DFT results

Within SCAN, Au2Lu in I4/mmm, no. 139 is found to have a formation energy of -1.05 eV/atom.
B2 RuAl in Pm-3m was studied in r2SCANh, where its formation energy equals -0.79 eV/atom. When it is measured, the formation enthalpy is -109 kJ/mol (calorimetry).
L12 Rh3Sc (on the r2SCAN structure) was studied in RPA, where its formation energy equals -0.60 eV/atom. Experimentally, it has a formation enthalpy of -207 kJ/mol, or -0.536 eV per atom (give or take 0.015, by direct synthesis calorimetry).
Ni2HfGa in Fm-3m was studied in PET-OMat (a learned potential that was trained on PBE), at its own relaxed structure and not DFT's, where its formation energy equals -0.55 eV/atom.